Relaxed structures from a DFT study of interstitial Co in InN (P63mc)

They can include metastable forms and reference structures, such as a clean host or a free molecule. Learned potentials proposed many of the starting structures, and made any amorphous part.

A periodic cell (CoIn70N70, charge +2, atomic moments summing to 2.8 μB), relaxed in r2SCAN with forces of up to 0.21 eV/Å left:
141
Lattice="10.6423 6.1444 -5.7219 3.5474 12.2887 5.7219 12.4161 -3.0722 5.7219" pbc="T T T"
Co 10.677 6.19 -3.944
N 8.983 5.184 -3.594
N 12.288 5.181 -3.587
N 10.633 8.069 -3.584
In 7.112 4.106 -2.891
In 10.62 3.88 -2.707
In 8.66 7.253 -2.704
In 12.619 7.275 -2.691
N 1.802 1.04 -0.747
N 7.119 4.111 -0.729
N 14.162 4.111 -0.724
N 17.718 4.103 -0.706
N 15.961 7.176 -0.701
N 10.641 10.213 -0.725
N 14.194 10.237 -0.7
N 12.412 13.297 -0.704
N 10.639 4.073 -0.608
N 8.846 7.178 -0.607
N 12.436 7.18 -0.6
In 3.565 2.059 -0.039
In 7.106 2.059 -0.02
In 14.185 2.055 -0.017
In 5.336 5.126 -0.02
In 8.859 5.114 0.045
In 12.42 5.113 0.045
In 15.948 5.128 -0.017
In 19.493 5.123 -0.027
In 10.638 8.201 0.043
In 17.736 8.196 0.001
In 8.872 11.259 -0.017
In 12.414 11.25 -0.017
In 15.965 11.265 0.002
In 14.183 14.325 -0.026
In 10.639 2 0.05
In 7.05 8.216 0.051
In 14.233 8.219 0.06
N 3.613 2.087 2.137
N 7.117 2.064 2.148
N 17.769 2.063 2.147
N 5.343 5.134 2.148
N 19.441 5.154 2.145
N 14.183 14.264 2.147
N 10.669 14.358 2.148
N 5.286 -1.006 2.158
N 10.646 2.043 2.2
N 14.206 2.057 2.153
N 1.772 5.088 2.158
N 8.868 5.122 2.194
N 12.407 5.119 2.195
N 15.933 5.129 2.151
N 7.091 8.2 2.2
N 10.636 8.187 2.193
N 14.19 8.194 2.207
N 17.72 8.198 2.167
N 21.287 8.163 2.161
N 12.408 11.237 2.151
N 15.957 11.248 2.168
N 8.882 11.276 2.153
N 19.503 11.263 2.174
N 17.708 14.357 2.161
In 12.435 1.035 2.843
In 15.982 1.03 2.836
In 23.058 7.157 2.839
In 21.28 10.23 2.846
In 7.112 10.254 2.844
In 8.882 13.327 2.836
In 19.498 13.318 2.846
In 17.724 16.392 2.84
In 5.37 1.038 2.855
In 8.867 1.021 2.866
In 3.58 4.134 2.856
In 7.096 4.099 2.872
In 10.636 4.093 2.878
In 14.181 4.095 2.868
In 17.681 4.103 2.852
In 5.317 7.171 2.867
In 8.862 7.166 2.878
In 12.413 7.168 2.879
In 15.961 7.165 2.876
In 19.485 7.199 2.862
In 10.636 10.235 2.866
In 14.184 10.242 2.877
In 17.731 10.238 2.864
In 12.394 13.264 2.852
In 15.975 13.276 2.863
N 10.619 -2.045 4.996
N 8.862 1.026 5.031
N 12.423 1.045 5.022
N 15.98 1.033 5.007
N 7.091 4.096 5.034
N 10.637 4.095 5.042
N 14.187 4.093 5.032
N 17.736 4.101 5.018
N 5.317 7.166 5.032
N 8.863 7.166 5.042
N 12.411 7.166 5.042
N 15.964 7.164 5.041
N 19.51 7.166 5.028
N 3.54 10.228 5.002
N 7.116 10.238 5.022
N 10.637 10.242 5.03
N 14.185 10.245 5.042
N 17.736 10.241 5.033
N 21.285 10.229 5.014
N 8.884 13.324 5.007
N 12.419 13.311 5.018
N 15.96 13.314 5.029
N 19.499 13.321 5.014
N 23.03 13.298 5.005
In 12.417 -1.003 5.567
In 5.342 11.257 5.582
In 24.796 14.318 5.611
In 10.634 2.049 5.711
In 14.21 2.05 5.709
In 8.864 5.119 5.726
In 12.414 5.116 5.717
In 15.957 5.115 5.72
In 7.091 8.187 5.71
In 10.637 8.194 5.717
In 14.186 8.191 5.715
In 17.735 8.195 5.717
In 8.879 11.283 5.708
In 12.407 11.263 5.718
In 15.964 11.262 5.718
In 19.517 11.269 5.692
In 23.055 11.251 5.696
In 21.269 14.343 5.696
N 12.41 5.106 7.885
N 15.955 5.101 7.887
N 10.625 8.197 7.884
N 14.177 8.186 7.888
N 17.739 8.188 7.891
N 12.39 11.27 7.885
N 15.959 11.27 7.893
N 19.533 11.279 7.861
In 12.394 7.158 8.549
In 15.955 7.156 8.542
In 14.17 10.241 8.537
In 17.758 10.252 8.521
In 14.179 4.082 8.571
In 10.62 10.241 8.569

A periodic cell (CoIn36N36, charge +3, net moment 4 μB), relaxed in HSE06 with forces of up to 0.11 eV/Å left:
73
Lattice="10.6423 0 0 5.3212 9.2165 0 0 0 11.4437" pbc="T T T"
Co 10.638 0.001 1.74
N 10.649 1.864 2.114
N 3.591 2.082 2.126
N 7.059 2.084 2.126
N 5.328 5.083 2.124
N 8.867 5.127 2.142
N 12.429 5.126 2.142
N 10.648 8.212 2.142
N 6.935 8.302 2.117
N 14.358 8.297 2.119
In 10.646 4.129 2.833
In 8.894 7.167 2.833
In 12.399 7.167 2.835
In 5.325 1.04 2.856
In 3.556 4.104 2.856
In 7.097 4.106 2.857
In 1.979 1.152 3.039
In 8.67 1.16 3.045
In 5.331 6.938 3.046
N 5.33 1.045 5.01
N 3.562 4.111 5.01
N 7.1 4.111 5.012
N 10.651 4.098 4.973
N 8.864 7.193 4.973
N 12.439 7.193 4.974
N 1.798 1.051 5.114
N 8.86 1.052 5.117
N 5.33 7.163 5.118
In 8.874 5.136 5.689
In 12.43 5.135 5.688
In 10.652 8.215 5.689
In 3.597 2.089 5.771
In 7.062 2.09 5.774
In 10.652 2.089 5.755
In 5.331 5.088 5.776
In 7.124 8.2 5.753
In 14.181 8.2 5.754
N 12.422 5.129 7.849
N 10.645 8.207 7.85
N 3.566 2.068 7.908
N 7.082 2.069 7.91
N 10.646 2.071 7.904
N 5.325 5.112 7.912
N 8.87 5.13 7.85
N 7.109 8.198 7.902
N 14.184 8.198 7.904
In 1.79 1.042 8.528
In 8.859 1.044 8.527
In 10.646 4.134 8.538
In 5.326 7.164 8.527
In 8.895 7.166 8.537
In 12.396 7.166 8.535
In 5.324 1.024 8.58
In 3.541 4.113 8.579
In 7.109 4.113 8.58
N 1.792 1.043 10.71
N 5.333 1.037 10.745
N 8.874 1.044 10.71
N 3.557 4.113 10.744
N 7.109 4.113 10.745
N 10.653 4.144 10.726
N 5.333 7.178 10.711
N 8.908 7.167 10.725
N 12.398 7.167 10.724
In 10.655 2.106 11.24
In 7.145 8.188 11.238
In 14.161 8.186 11.229
In 3.563 2.067 11.394
In 7.102 2.067 11.394
In 5.333 5.132 11.393
In 8.87 5.13 11.411
In 12.437 5.13 11.41
In 10.653 8.221 11.409

A periodic cell (CoIn36N36, charge +2, net moment 3 μB), relaxed in HSE06 with forces of up to 0.29 eV/Å left:
73
Lattice="10.6423 0 0 5.3212 9.2165 0 0 0 11.4437" pbc="T T T"
Co 10.557 0.007 1.786
N 10.654 1.929 2.119
N 3.589 2.081 2.134
N 7.057 2.085 2.128
N 5.325 5.084 2.13
N 8.87 5.128 2.143
N 12.424 5.129 2.144
N 10.648 8.207 2.143
N 6.991 8.271 2.12
N 14.296 8.259 2.124
In 5.323 1.035 2.849
In 7.098 4.109 2.848
In 10.648 4.107 2.821
In 8.874 7.18 2.819
In 12.419 7.178 2.823
In 3.55 4.106 2.853
In 1.952 1.115 2.998
In 8.687 1.171 3.039
In 5.365 6.969 3.019
N 5.332 1.044 5.008
N 3.562 4.111 5.011
N 7.102 4.111 5.008
N 10.653 4.101 4.975
N 8.871 7.189 4.974
N 12.439 7.192 4.976
N 1.803 1.05 5.095
N 8.86 1.056 5.118
N 5.337 7.16 5.107
In 10.662 2.087 5.742
In 8.879 5.137 5.687
In 12.428 5.137 5.686
In 7.128 8.202 5.741
In 10.653 8.21 5.686
In 14.188 8.197 5.739
In 3.59 2.083 5.759
In 7.063 2.09 5.769
In 5.331 5.093 5.765
N 3.563 2.065 7.902
N 7.082 2.069 7.906
N 10.651 2.069 7.892
N 5.325 5.113 7.905
N 8.872 5.13 7.851
N 12.422 5.13 7.851
N 7.111 8.2 7.89
N 10.646 8.206 7.851
N 14.189 8.198 7.893
In 1.788 1.037 8.542
In 8.864 1.044 8.526
In 10.647 4.127 8.545
In 5.333 7.168 8.532
In 8.89 7.17 8.546
In 12.403 7.17 8.539
In 5.323 1.025 8.579
In 3.542 4.111 8.578
In 7.109 4.114 8.581
N 1.792 1.04 10.714
N 5.331 1.037 10.744
N 8.871 1.049 10.695
N 3.556 4.112 10.743
N 7.108 4.114 10.745
N 10.653 4.136 10.724
N 5.339 7.173 10.703
N 8.901 7.172 10.723
N 12.407 7.172 10.72
In 10.655 2.095 11.296
In 7.134 8.192 11.318
In 14.176 8.193 11.264
In 3.558 2.064 11.404
In 7.107 2.063 11.395
In 5.331 5.137 11.399
In 8.874 5.134 11.412
In 12.434 5.133 11.413
In 10.653 8.215 11.412

A periodic cell (CoIn36N36, charge +1, net moment 2 μB), relaxed in HSE06 with forces of up to 0.15 eV/Å left:
73
Lattice="10.6423 0 0 5.3212 9.2165 0 0 0 11.4437" pbc="T T T"
Co 0.014 0.011 1.687
N 10.658 1.995 2.122
N 3.593 2.056 2.14
N 7.079 2.055 2.142
N 5.335 5.076 2.141
N 8.88 5.106 2.144
N 12.428 5.106 2.143
N 7.074 8.2 2.127
N 10.653 8.181 2.144
N 14.233 8.196 2.129
In 5.334 1.009 2.844
In 3.558 4.088 2.845
In 7.109 4.087 2.846
In 10.653 4.078 2.826
In 8.878 7.156 2.827
In 12.427 7.155 2.828
In 1.92 1.083 2.974
In 8.748 1.078 2.975
In 5.331 7.017 2.967
N 5.34 1.019 5.008
N 3.568 4.09 5.008
N 7.111 4.089 5.01
N 10.66 4.083 4.99
N 8.882 7.165 4.991
N 12.439 7.165 4.992
N 1.809 1.027 5.085
N 8.87 1.027 5.086
N 5.34 7.144 5.082
In 3.595 2.059 5.742
In 7.085 2.059 5.744
In 10.661 2.056 5.727
In 5.34 5.085 5.742
In 8.886 5.114 5.689
In 12.435 5.114 5.689
In 7.126 8.178 5.727
In 10.66 8.188 5.69
In 14.196 8.178 5.729
N 3.573 2.045 7.889
N 7.095 2.044 7.891
N 10.655 2.042 7.883
N 5.333 5.097 7.89
N 8.878 5.107 7.856
N 12.431 5.107 7.855
N 7.113 8.177 7.882
N 10.654 8.184 7.856
N 14.196 8.177 7.884
In 1.796 1.017 8.539
In 8.872 1.017 8.542
In 10.654 4.099 8.543
In 5.333 7.15 8.544
In 8.892 7.15 8.544
In 12.415 7.15 8.544
In 5.333 1.007 8.576
In 3.554 4.089 8.575
In 7.112 4.088 8.576
N 1.81 1.027 10.703
N 5.341 1.016 10.742
N 8.874 1.025 10.707
N 3.565 4.093 10.741
N 7.114 4.091 10.742
N 10.66 4.113 10.713
N 5.34 7.151 10.711
N 8.906 7.151 10.715
N 12.414 7.151 10.715
In 10.664 2.074 11.327
In 7.143 8.175 11.335
In 14.178 8.171 11.334
In 3.568 2.045 11.41
In 7.114 2.043 11.411
In 5.34 5.117 11.412
In 8.883 5.113 11.416
In 12.436 5.113 11.415
In 10.66 8.19 11.416

A periodic cell (CoIn36N36, charge -1), relaxed in HSE06 with forces of up to 0.18 eV/Å left:
73
Lattice="10.6423 0 0 5.3212 9.2165 0 0 0 11.4437" pbc="T T T"
Co 10.658 0.058 1.768
N 10.629 1.992 2.107
N 3.582 2.063 2.134
N 7.063 2.069 2.127
N 5.324 5.082 2.131
N 8.873 5.116 2.137
N 12.423 5.121 2.141
N 7.029 8.208 2.12
N 10.647 8.193 2.142
N 14.27 8.23 2.126
In 5.327 1.018 2.839
In 3.548 4.095 2.84
In 7.101 4.096 2.839
In 10.646 4.087 2.814
In 8.867 7.163 2.814
In 12.435 7.174 2.814
In 1.927 1.089 2.992
In 8.718 1.1 2.989
In 5.329 7.013 2.976
N 5.325 1.022 5.004
N 3.552 4.094 5.004
N 7.098 4.095 5.004
N 10.648 4.09 4.979
N 8.868 7.17 4.978
N 12.427 7.169 4.978
N 1.798 1.029 5.098
N 8.853 1.032 5.097
N 5.327 7.144 5.09
In 3.587 2.067 5.744
In 7.067 2.067 5.743
In 10.648 2.069 5.721
In 5.326 5.083 5.741
In 8.877 5.121 5.685
In 12.42 5.122 5.688
In 7.118 8.176 5.73
In 10.65 8.187 5.686
In 14.18 8.178 5.722
N 3.566 2.054 7.888
N 7.081 2.055 7.887
N 10.646 2.056 7.875
N 5.324 5.101 7.887
N 8.869 5.12 7.853
N 12.423 5.119 7.856
N 7.105 8.184 7.878
N 10.647 8.191 7.855
N 14.187 8.184 7.874
In 1.784 1.023 8.526
In 8.861 1.024 8.519
In 10.644 4.107 8.547
In 5.322 7.155 8.53
In 5.323 1.012 8.575
In 3.543 4.096 8.574
In 7.103 4.097 8.572
In 8.881 7.16 8.555
In 12.41 7.161 8.555
N 1.793 1.034 10.683
N 5.324 1.025 10.738
N 8.855 1.036 10.675
N 3.551 4.096 10.738
N 7.099 4.097 10.735
N 10.647 4.118 10.716
N 5.324 7.151 10.687
N 8.886 7.164 10.724
N 12.412 7.166 10.726
In 10.645 2.063 11.323
In 7.105 8.191 11.341
In 14.195 8.198 11.342
In 3.55 2.047 11.404
In 7.104 2.048 11.4
In 5.327 5.123 11.404
In 8.87 5.121 11.412
In 12.426 5.122 11.412
In 10.65 8.199 11.414

A periodic cell (CoIn36N36, charge -1, net moment 2 μB), relaxed in HSE06 with forces of up to 0.22 eV/Å left:
73
Lattice="10.6423 0 0 5.3212 9.2165 0 0 0 11.4437" pbc="T T T"
Co 0.007 0.002 1.683
N 10.649 2.01 2.119
N 3.585 2.067 2.139
N 7.068 2.066 2.138
N 5.326 5.083 2.138
N 8.871 5.119 2.142
N 12.42 5.119 2.142
N 7.064 8.215 2.12
N 10.646 8.192 2.142
N 14.226 8.21 2.122
In 5.325 1.017 2.844
In 3.547 4.098 2.844
In 7.101 4.096 2.845
In 10.644 4.091 2.826
In 8.867 7.168 2.826
In 12.421 7.167 2.827
In 1.906 1.099 2.969
In 8.745 1.095 2.966
In 5.322 7.019 2.965
N 5.325 1.026 5.008
N 3.553 4.095 5.008
N 7.096 4.095 5.01
N 10.646 4.092 4.99
N 8.868 7.17 4.99
N 12.424 7.171 4.991
N 1.795 1.034 5.08
N 8.857 1.033 5.078
N 5.324 7.147 5.078
In 3.581 2.065 5.741
In 7.074 2.064 5.742
In 10.648 2.065 5.72
In 5.326 5.089 5.742
In 8.874 5.121 5.688
In 12.421 5.122 5.689
In 7.113 8.185 5.719
In 10.647 8.193 5.689
In 14.182 8.185 5.72
N 3.564 2.054 7.889
N 7.088 2.053 7.889
N 10.647 2.053 7.877
N 5.325 5.105 7.889
N 8.869 5.117 7.854
N 12.424 5.117 7.855
N 7.104 8.188 7.876
N 10.646 8.195 7.855
N 14.189 8.188 7.877
In 1.785 1.026 8.536
In 8.865 1.025 8.539
In 10.645 4.108 8.541
In 5.324 7.157 8.538
In 8.883 7.158 8.542
In 12.407 7.159 8.542
In 5.324 1.014 8.574
In 3.544 4.097 8.574
In 7.104 4.096 8.573
N 1.796 1.035 10.699
N 5.327 1.022 10.738
N 8.86 1.034 10.702
N 3.55 4.099 10.738
N 7.101 4.098 10.737
N 10.646 4.12 10.71
N 5.326 7.154 10.701
N 8.892 7.157 10.711
N 12.402 7.159 10.711
In 10.651 2.083 11.329
In 7.13 8.181 11.329
In 14.168 8.178 11.331
In 3.556 2.051 11.411
In 7.101 2.05 11.411
In 5.327 5.122 11.411
In 8.871 5.12 11.416
In 12.423 5.121 11.416
In 10.648 8.195 11.416

A periodic cell (CoIn36N36, charge +3, net moment 4 μB), relaxed in DD-RSH-CAM with forces of up to 0.19 eV/Å left:
73
Lattice="10.6423 0 0 5.3212 9.2165 0 0 0 11.4437" pbc="T T T"
Co 10.639 0.002 1.721
N 10.648 1.859 2.112
N 3.596 2.084 2.127
N 7.054 2.087 2.127
N 5.328 5.076 2.126
N 8.866 5.127 2.141
N 12.429 5.126 2.141
N 10.647 8.211 2.141
N 6.93 8.303 2.114
N 14.364 8.3 2.115
In 10.646 4.125 2.826
In 8.889 7.169 2.826
In 12.404 7.17 2.828
In 5.325 1.039 2.857
In 3.555 4.104 2.857
In 7.097 4.106 2.858
In 1.987 1.156 3.045
In 8.66 1.164 3.052
In 5.33 6.928 3.054
N 5.331 1.047 5.012
N 3.563 4.11 5.013
N 7.099 4.111 5.014
N 10.652 4.097 4.969
N 8.863 7.194 4.969
N 12.441 7.194 4.969
N 1.8 1.052 5.122
N 8.859 1.053 5.126
N 5.331 7.161 5.126
In 8.875 5.136 5.683
In 12.429 5.136 5.682
In 10.652 8.214 5.683
In 3.597 2.089 5.775
In 7.061 2.09 5.778
In 10.652 2.09 5.757
In 5.331 5.088 5.781
In 7.124 8.199 5.755
In 14.181 8.199 5.756
N 8.868 5.129 7.845
N 12.424 5.128 7.843
N 10.645 8.208 7.844
N 3.564 2.067 7.913
N 7.083 2.067 7.916
N 10.646 2.071 7.907
N 5.325 5.114 7.918
N 7.109 8.197 7.905
N 14.183 8.197 7.908
In 1.789 1.041 8.533
In 8.861 1.043 8.533
In 10.646 4.138 8.53
In 5.326 7.167 8.533
In 8.898 7.164 8.529
In 12.393 7.164 8.527
In 5.324 1.023 8.581
In 3.54 4.113 8.58
In 7.11 4.114 8.581
N 1.784 1.039 10.719
N 5.333 1.039 10.746
N 8.883 1.039 10.72
N 3.558 4.113 10.745
N 7.108 4.112 10.746
N 10.653 4.16 10.715
N 5.334 7.188 10.721
N 8.923 7.159 10.714
N 12.384 7.159 10.712
In 10.655 2.133 11.237
In 7.169 8.175 11.235
In 14.137 8.172 11.227
In 3.561 2.066 11.397
In 7.104 2.065 11.397
In 5.333 5.134 11.396
In 8.869 5.129 11.41
In 12.438 5.129 11.41
In 10.653 8.222 11.409

A periodic cell (CoIn36N36, charge +1, net moment 2 μB), relaxed in DD-RSH-CAM with forces of up to 0.11 eV/Å left:
73
Lattice="10.6423 0 0 5.3212 9.2165 0 0 0 11.4437" pbc="T T T"
Co 5.328 9.205 1.38
N 10.658 1.919 2.124
N 5.336 5.081 2.149
N 7.006 8.245 2.122
N 14.308 8.244 2.121
N 3.586 2.054 2.15
N 7.084 2.054 2.15
N 8.878 5.108 2.151
N 12.435 5.109 2.151
N 10.657 8.188 2.15
In 10.656 4.069 2.824
In 8.868 7.167 2.824
In 12.443 7.167 2.825
In 5.334 1.02 2.857
In 3.566 4.083 2.857
In 7.103 4.083 2.858
In 1.909 1.087 2.984
In 8.76 1.09 2.987
In 5.337 7.013 2.987
N 5.338 1.026 5.018
N 3.572 4.084 5.018
N 7.105 4.085 5.019
N 10.66 4.07 4.983
N 8.87 7.171 4.983
N 12.451 7.171 4.984
N 1.8 1.022 5.097
N 8.875 1.024 5.099
N 5.339 7.146 5.1
In 10.66 2.053 5.748
In 8.883 5.112 5.667
In 12.439 5.112 5.667
In 7.123 8.18 5.747
In 10.661 8.191 5.667
In 14.199 8.18 5.748
In 3.589 2.055 5.756
In 7.087 2.056 5.758
In 5.339 5.082 5.759
N 8.874 5.106 7.835
N 12.437 5.105 7.834
N 10.655 8.191 7.834
N 3.567 2.041 7.911
N 7.102 2.041 7.913
N 10.656 2.045 7.915
N 5.335 5.101 7.914
N 7.114 8.178 7.913
N 14.198 8.179 7.915
In 10.655 4.119 8.511
In 8.91 7.141 8.511
In 12.401 7.141 8.511
In 1.792 1.016 8.565
In 5.333 1.004 8.58
In 8.876 1.017 8.565
In 3.552 4.089 8.58
In 7.116 4.089 8.58
In 5.335 7.15 8.564
N 5.337 1.016 10.748
N 3.562 4.09 10.747
N 7.114 4.09 10.748
N 10.658 4.162 10.689
N 8.947 7.125 10.688
N 12.372 7.127 10.688
N 1.77 1.005 10.764
N 8.907 1.006 10.765
N 5.339 7.185 10.763
In 10.661 2.166 11.279
In 7.22 8.125 11.282
In 14.1 8.123 11.276
In 3.564 2.042 11.426
In 7.113 2.042 11.426
In 5.338 5.114 11.425
In 8.876 5.109 11.429
In 12.443 5.11 11.428
In 10.66 8.197 11.428

A periodic cell (CoIn36N36, charge -1), relaxed in DD-RSH-CAM with forces of up to 0.26 eV/Å left:
73
Lattice="10.6423 0 0 5.3212 9.2165 0 0 0 11.4437" pbc="T T T"
Co 10.654 0.031 1.726
N 10.633 1.991 2.113
N 3.58 2.065 2.138
N 7.065 2.068 2.135
N 5.327 5.084 2.136
N 8.874 5.118 2.138
N 12.423 5.12 2.141
N 7.044 8.212 2.117
N 10.649 8.196 2.142
N 14.252 8.227 2.121
In 5.323 1.021 2.841
In 3.55 4.097 2.842
In 7.102 4.098 2.841
In 10.646 4.08 2.812
In 8.868 7.167 2.813
In 12.431 7.173 2.815
In 1.913 1.094 2.989
In 8.73 1.098 2.985
In 5.324 7.02 2.972
N 5.325 1.025 5.006
N 3.553 4.094 5.006
N 7.098 4.095 5.006
N 10.648 4.088 4.979
N 8.868 7.171 4.979
N 12.427 7.171 4.98
N 1.796 1.031 5.096
N 8.854 1.033 5.094
N 5.326 7.146 5.087
In 3.584 2.066 5.746
In 7.069 2.067 5.745
In 10.648 2.067 5.724
In 5.327 5.086 5.741
In 8.877 5.121 5.681
In 12.42 5.122 5.683
In 7.116 8.178 5.725
In 10.649 8.19 5.684
In 14.182 8.181 5.724
N 8.87 5.118 7.849
N 3.565 2.054 7.892
N 7.082 2.055 7.891
N 10.646 2.054 7.88
N 5.324 5.102 7.889
N 12.423 5.118 7.851
N 7.106 8.185 7.879
N 10.647 8.193 7.853
N 14.187 8.185 7.879
In 1.784 1.024 8.533
In 8.861 1.025 8.529
In 10.645 4.108 8.543
In 5.323 7.155 8.535
In 8.884 7.158 8.546
In 12.408 7.159 8.547
In 5.323 1.012 8.575
In 3.543 4.097 8.574
In 7.105 4.098 8.573
N 1.793 1.033 10.695
N 5.324 1.022 10.739
N 8.853 1.036 10.688
N 3.549 4.098 10.739
N 7.102 4.099 10.738
N 10.648 4.115 10.713
N 5.325 7.151 10.695
N 8.889 7.161 10.716
N 12.41 7.164 10.719
In 10.644 2.067 11.326
In 7.115 8.184 11.333
In 14.186 8.191 11.336
In 3.551 2.049 11.408
In 7.1 2.05 11.405
In 5.327 5.121 11.407
In 8.874 5.121 11.412
In 12.424 5.122 11.412
In 10.65 8.196 11.414

A periodic cell (CoIn36N36, charge -1, net moment 2 μB), relaxed in DD-RSH-CAM with forces of up to 0.14 eV/Å left:
73
Lattice="10.6423 0 0 5.3212 9.2165 0 0 0 11.4437" pbc="T T T"
Co 5.326 9.211 1.475
N 10.646 2.032 2.126
N 3.575 2.062 2.149
N 7.075 2.062 2.148
N 5.326 5.092 2.148
N 8.872 5.12 2.147
N 12.421 5.12 2.147
N 7.083 8.203 2.124
N 10.646 8.192 2.147
N 14.208 8.203 2.126
In 5.324 1.019 2.848
In 3.548 4.096 2.848
In 7.1 4.096 2.849
In 10.645 4.094 2.834
In 8.868 7.168 2.834
In 12.421 7.168 2.834
In 1.869 1.078 2.942
In 8.779 1.077 2.941
In 5.323 7.057 2.943
N 5.326 1.028 5.013
N 3.555 4.095 5.013
N 7.096 4.094 5.014
N 10.647 4.091 5
N 8.868 7.172 4.999
N 12.425 7.171 5
N 1.788 1.03 5.07
N 8.863 1.03 5.069
N 5.325 7.155 5.07
In 3.573 2.06 5.736
In 7.082 2.06 5.736
In 10.648 2.06 5.725
In 5.327 5.098 5.737
In 8.873 5.121 5.687
In 12.424 5.121 5.687
In 7.11 8.188 5.724
In 10.648 8.195 5.687
In 14.187 8.188 5.725
N 3.559 2.051 7.892
N 7.092 2.051 7.893
N 10.646 2.051 7.889
N 5.325 5.111 7.893
N 8.866 5.116 7.852
N 12.426 5.116 7.852
N 7.102 8.19 7.889
N 10.646 8.199 7.852
N 14.19 8.19 7.89
In 10.645 4.112 8.53
In 8.887 7.157 8.53
In 12.403 7.157 8.53
In 1.782 1.025 8.556
In 5.324 1.017 8.574
In 8.866 1.025 8.557
In 3.545 4.096 8.574
In 7.102 4.096 8.574
In 5.324 7.16 8.556
N 1.785 1.029 10.732
N 5.327 1.023 10.741
N 8.869 1.028 10.735
N 3.551 4.098 10.741
N 7.101 4.097 10.742
N 10.646 4.141 10.698
N 8.911 7.147 10.698
N 12.383 7.147 10.698
N 5.326 7.162 10.732
In 10.65 2.124 11.328
In 7.167 8.157 11.324
In 14.131 8.156 11.325
In 3.558 2.051 11.424
In 7.098 2.051 11.424
In 5.327 5.118 11.423
In 8.871 5.119 11.423
In 12.425 5.12 11.423
In 10.649 8.197 11.423

A periodic cell (CoIn36N36, charge +2, net moment 3 μB), relaxed in HSE06 with forces of up to 0.28 eV/Å left:
73
Lattice="10.6423 0 0 5.3212 9.2165 0 0 0 11.4437" pbc="T T T"
Co 0.005 0.003 1.389
N 10.648 1.938 2.118
N 6.995 8.266 2.118
N 14.29 8.258 2.12
N 3.579 2.075 2.155
N 7.074 2.075 2.155
N 5.327 5.1 2.154
N 8.868 5.128 2.152
N 12.423 5.128 2.152
N 10.645 8.207 2.152
In 10.645 4.093 2.828
In 8.859 7.186 2.827
In 12.428 7.184 2.831
In 5.325 1.04 2.862
In 3.555 4.105 2.862
In 7.095 4.104 2.865
In 1.9 1.108 2.982
In 8.749 1.102 2.982
In 5.32 7.036 2.984
N 5.332 1.048 5.021
N 3.565 4.109 5.022
N 7.098 4.109 5.025
N 10.652 4.095 4.985
N 8.862 7.194 4.984
N 12.44 7.193 4.987
N 1.794 1.047 5.095
N 8.868 1.046 5.094
N 5.331 7.172 5.096
In 10.652 2.076 5.748
In 8.875 5.136 5.676
In 12.429 5.134 5.677
In 7.114 8.204 5.749
In 10.651 8.214 5.676
In 14.189 8.203 5.749
In 3.582 2.079 5.757
In 7.082 2.078 5.759
In 5.331 5.11 5.761
N 8.867 5.128 7.842
N 12.427 5.125 7.842
N 10.645 8.212 7.842
N 3.559 2.063 7.911
N 7.095 2.062 7.915
N 10.647 2.066 7.913
N 5.326 5.127 7.916
N 7.105 8.2 7.914
N 14.188 8.2 7.916
In 10.646 4.137 8.52
In 8.899 7.164 8.519
In 12.392 7.163 8.517
In 1.786 1.04 8.561
In 5.326 1.028 8.581
In 8.869 1.038 8.566
In 3.545 4.112 8.581
In 7.107 4.112 8.581
In 5.326 7.175 8.566
N 7.107 4.113 10.75
N 10.651 4.174 10.698
N 12.368 7.149 10.695
N 8.933 7.15 10.698
N 1.776 1.035 10.758
N 5.335 1.038 10.75
N 8.899 1.028 10.768
N 3.558 4.116 10.75
N 5.331 7.209 10.77
In 10.659 2.175 11.287
In 14.094 8.148 11.286
In 7.207 8.158 11.283
In 3.564 2.069 11.43
In 7.105 2.067 11.432
In 5.333 5.136 11.431
In 8.87 5.13 11.428
In 12.435 5.13 11.427
In 10.652 8.219 11.427

A periodic cell (CoIn36N36, charge +2, net moment 3 μB), relaxed in DD-RSH-CAM with forces of up to 0.10 eV/Å left:
73
Lattice="10.6423 0 0 5.3212 9.2165 0 0 0 11.4437" pbc="T T T"
Co 0.007 0.005 1.368
N 10.65 1.945 2.111
N 6.997 8.264 2.113
N 14.287 8.254 2.115
N 3.577 2.074 2.156
N 7.074 2.073 2.157
N 5.326 5.101 2.157
N 8.866 5.128 2.154
N 12.421 5.124 2.153
N 10.642 8.205 2.153
In 10.643 4.091 2.828
In 8.854 7.187 2.826
In 12.426 7.182 2.825
In 5.324 1.038 2.861
In 3.554 4.104 2.863
In 7.093 4.103 2.866
In 1.899 1.107 2.987
In 8.751 1.101 2.984
In 5.319 7.036 2.989
N 5.331 1.049 5.022
N 3.566 4.109 5.023
N 7.097 4.108 5.026
N 10.652 4.095 4.987
N 8.862 7.194 4.986
N 12.441 7.194 4.982
N 1.793 1.047 5.1
N 8.868 1.047 5.098
N 5.332 7.171 5.1
In 8.875 5.136 5.675
In 12.43 5.136 5.673
In 10.653 8.214 5.673
In 14.19 8.204 5.748
In 3.582 2.079 5.759
In 7.081 2.078 5.76
In 10.65 2.077 5.752
In 5.331 5.109 5.763
In 7.113 8.203 5.752
N 8.865 5.126 7.841
N 12.429 5.126 7.839
N 10.647 8.214 7.839
N 3.557 2.062 7.914
N 7.095 2.061 7.917
N 10.646 2.066 7.918
N 5.326 5.127 7.919
N 7.105 8.2 7.919
N 14.189 8.2 7.915
In 10.647 4.141 8.515
In 8.902 7.163 8.514
In 12.393 7.164 8.513
In 1.784 1.04 8.564
In 5.326 1.028 8.582
In 8.868 1.037 8.568
In 3.545 4.112 8.582
In 7.106 4.111 8.582
In 5.325 7.176 8.569
N 10.652 4.189 10.692
N 8.948 7.143 10.691
N 12.36 7.144 10.689
N 1.766 1.028 10.765
N 5.333 1.04 10.752
N 8.906 1.026 10.773
N 3.56 4.114 10.752
N 7.106 4.113 10.752
N 5.335 7.217 10.775
In 10.658 2.195 11.281
In 7.224 8.147 11.278
In 14.082 8.141 11.276
In 3.559 2.066 11.432
In 7.107 2.065 11.433
In 5.333 5.139 11.432
In 8.869 5.129 11.431
In 12.438 5.131 11.429
In 10.655 8.221 11.429
